NaC6O3N3H15Br (P31c): theory against experiment

Volume
- calculated, HSE06+D3: 8.39 Å³/atom
- calculated, r2SCAN+rVV10: 8.31 Å³/atom
- expt.: 8.61 Å³/atom (153 K, diffraction)